{"formula": "Zr₂VIn₃", "sg": "R-3m", "xc": "PBEsol", "mean atomic volume [Å3/atom]": 20.2}
{"formula": "HfO2", "sg": "Pca21", "case": "+2.4% shear strain between [100] and [010]", "xc": "r2SCAN+rVV10", "calculated minimum direct band gap [eV]": 5.101, "experiment": "unstrained HfO2 (monoclinic, P21/c): smallest direct gap = 5.61 eV (powder, 300 K, diffuse reflectance)"}
{"formula": "ordered Ba₀.₅Sr₀.₅Au₂", "sg": "Immm", "xc": "PBEsol", "θD from elastic constants [K]": 151.3}
{"formula": "InAlPAs", "sg": "P3m1", "xc": "GFN1-xTB (tight binding)", "mean atomic volume [Å3/atom]": 23.8}